Calculated properties

In the lab, unstrained SnSe2 (CdI2 type (C6), P-3m1) shows a band gap of 1.0 eV (indirect). HSE06@PBE gives CdI2-type stannic selenide (under +1.8% shear between [1-100] and [0001]) a calculated band-gap energy of 1.2 eV.
PET-OMAD-S (machine-learned potential) predicts that Mg2Pd3O8 [P63mc] (on the lattice of Mg2Ni3O8) has a minimum optical phonon frequency ω<sub>min</sub> at the Γ point (imaginary modes negative) of 81.04 cm^-1.
In the lab, unstrained Sb2Te3 (rhombohedral layered tetradymite type, R-3m) shows a highest zone-centre phonon of 165.3 cm⁻¹ (single crystal, 300 K, Raman spectroscopy). PBE+D3(BJ) predicts that Sb<sub>2</sub>Te<sub>3</sub> (diantimony tritelluride) [R-3m, No. 166] (ε<sub>biax</sub> = -1.5% in the (0001) plane, all other strains zero) (remark: without LO-TO splitting) has a highest optical phonon frequency at Γ of 173 cm^-1.
DFT-PBE predicts that Cd<sub>2</sub>AlO<sub>4</sub> [Fd-3m, No. 227] (remark: doubtful) has a DOS within ~0.4 eV of E<sub>F</sub> of 0.586 states/eV per atom.
DFT (r2SCAN) gives AlBAs<sub>2</sub> [I2<sub>1</sub>2<sub>1</sub>2<sub>1</sub>, No. 24] (uniaxial strain ∥ [001]: -3%) a directionally averaged hole effective mass (harmonic mean) of 0.243 m_e, an E<sub>strain</sub> of 5.801 meV atom⁻¹ and a uniaxial normal stress (compression negative) of -3.325 GPa.
DFT-PBEsol gives HfTiGe<sub>2</sub> [P2<sub>1</sub>/m, No. 11] (constrained to the HfTiSi<sub>2</sub> lattice) an average nearest-neighbor distance ⟨d<sub>NN</sub>⟩ of 2.547 angstrom and a mean Ge-site bond distance (CN = 9) of 2.639 angstrom.
PET-OMAD-S (machine-learned potential) gives GeHf<sub>5</sub>N<sub>8</sub> [F-43m, No. 216] an incompressibility of 219 GPa.
DFT-PBEsol gives Ge9Si [I-4m2] (+1.2% shear strain between [001] and [100]) an E<sub>strain</sub> of 0.638 meV atom⁻¹ and a σ<sub>shear</sub> of 0.746 GPa.
DFT (LDA) predicts that CoNi3Ge2Si2 [P4mm] (+0.8% uniaxial strain along [001]) has a calculated band-gap energy of 0.0 eV.
DFT-PBEsol gives Ta3NbV2N6 [P321] (-0.8% biaxial strain in the (0001) plane) (remark: doubtful) a DOS within ~0.4 eV of E<sub>F</sub> of 0.210 states/eV per atom.
PET-MAD-S 1.6 (machine-learned potential) predicts that W<sub>2</sub>MoSi<sub>6</sub> [C222, No. 21] ((010) in-plane biaxial strain of -1%) has an E<sub>strain</sub> of 4.067 meV atom⁻¹ and an average in-plane stress (tensile positive) of -4.914 GPa.
PBE+U gives Zn<sub>2</sub>CrGaO<sub>5</sub> [P6<sub>3</sub>/mmc, No. 194] a volume of 11 Å^3/atom.
PET-OMat-S (machine-learned potential) predicts that hcp aluminium [P6<sub>3</sub>/mmc, No. 194] ((0001) in-plane biaxial strain of +0.5%) has a minimum optical phonon frequency ω<sub>min</sub> at the Γ point (imaginary modes negative) of 121.9 cm^-1.
DFT-PBEsol predicts that BaCaNb<sub>2</sub>O<sub>6</sub> [P4/mmm, No. 123] (under +5.4% shear between [001] and [110]) has a DOS within ~0.2 eV of E<sub>F</sub> of 0.238 states/eV per atom, an E<sub>strain</sub> of 6.769 meV atom⁻¹ and a σ<sub>shear</sub> of 3.091 GPa.
DFT-PBE gives a 2D sheet of ordered Mg0.5Cd0.5Cl2 an ionisation energy of 7.9 eV.
rev-vdW-DF2 gives 2H-WTe2 [P63/mmc] an incompressibility of 40 GPa.
Experimentally, unstrained ZnF2 (P42/mnm) has a band gap of 7.0 eV. optB88-vdW gives rutile ZnF2 [P42/mnm] (-0.8% uniaxial strain along [100]) a calculated minimum direct band gap of 3.566 eV.
When unstrained Al2O3 (α, R-3c) is measured, the band gap is 8.8 eV (direct). DFT-PBE gives κ-aluminum(III) oxide (under +3% shear between [001] and [010]) a calculated minimum direct band gap of 4.826 eV.
DFT (r2SCAN) gives InB3N4 [Pmm2] a DOS within ~0.2 eV of E<sub>F</sub> of 0.112 states/eV per atom.
In the lab, unstrained Li3N (P6/mmm) shows a volume of 11.36 Å³/atom (diffraction). DFT-PBEsol gives Li<sub>3</sub>N (trilithium nitride) [P6/mmm, No. 191] ((0001) in-plane biaxial strain of +0.5%) a volume of 11 Å^3/atom.
As measured, Co (Fm-3m) has a volume of 11.13 Å³/atom (diffraction). DFT-PBEsol predicts that Co [Im-3m] has a volume of 11 Å^3/atom.
DFT (r2SCAN) predicts that BeSc<sub>2</sub>P<sub>2</sub>S [P-6m2, No. 187] (pressure: 1.5 GPa) has a calculated minimum direct band gap of 1.405 eV.
DFT (LDA) predicts that CoCuAl<sub>2</sub> [P4/mmm, No. 123] (uniaxial strain ∥ [100]: +1.5%) has a DOS within ~0.2 eV of E<sub>F</sub> of 0.509 states/eV per atom, a Fermi velocity averaged over the Fermi surface of 4.572 10⁵ m/s, a spin polarisation near the Fermi level of -0.19 % and a maximum spin magnetic moment on a single atom of 0.274 μB.
PBE+D3(BJ) predicts that TaVS<sub>2</sub>Se<sub>2</sub> [P3m1, No. 156] (constrained to the TaReS<sub>2</sub>Se<sub>2</sub> lattice) has a magnetization M of 0.1 μ_B/atom.
RPBE predicts that NbMo<sub>2</sub>N<sub>3</sub> [P-6m2, No. 187] ((10-10) in-plane biaxial strain of +1%) has a calculated band-gap energy of 0.0 eV.
As measured, IrO2 (P42/mnm) has a volume of 10.68 Å³/atom (diffraction). vdW-DF-cx gives rutile-type iridium(IV) oxide a volume of 11 Å^3/atom.
DFT-PBEsol predicts that anti-Ruddlesden-Popper Ca<sub>4</sub>Sb<sub>2</sub>O [I4/mmm, No. 139] (ε<sub>biax</sub> = -3% in the (001) plane, all other strains zero) has a calculated band-gap energy of 0.7 eV.
DFT-PBEsol gives PtSnO<sub>2</sub> [R-3m, No. 166] (constrained to the PtCoO<sub>2</sub> lattice) (remark: doubtful) a product of resistivity and electron mean free path along the c direction of 14.45 10⁻¹⁶ Ω m².
hybrid DFT (HSE06) predicts that a two-dimensional structure of CdI<sub>2</sub> (cadmium diiodide) has a calculated band-gap energy of 3.5 eV.
Experiment gives TiO2 (I41/amd) a band gap of 3.26 eV (anatase). r²SCANh gives anatase titanium(IV) oxide a calculated band-gap energy of 3.4 eV.
DFT-PBE gives Cu<sub>4</sub>AlGa<sub>3</sub>O<sub>8</sub> [P-3m1, No. 164] ((0001) in-plane biaxial strain of -2.4%) a cell parameter a of 2.914 angstrom, a length of lattice vector c of 23.29 angstrom, a calculated density of 5.995 g cm⁻³, an average nearest-neighbor distance ⟨d<sub>NN</sub>⟩ of 1.902 angstrom, a shortest Ga–X distance (X in the first shell) of 1.987 angstrom and a distance from gallium to the furthest atom in its first coordination sphere of 1.987 angstrom.
Tersoff (force field) predicts that GeSi<sub>5</sub> [C2/m, No. 12] ((100) in-plane biaxial strain of +1.2%) has an E<sub>strain</sub> of 3.221 meV atom⁻¹ and an average in-plane stress (tensile positive) of 2.064 GPa.